First-principles data

| crystal | space group | method | volume [Å³ per atom] | experiment |
|---|---|---|---|---|
| NaCdAs | Pca21 | r2SCAN meta-GGA | 25.7 | NaCdAs (Pnma): volume 22.71 Å³/atom (diffraction) |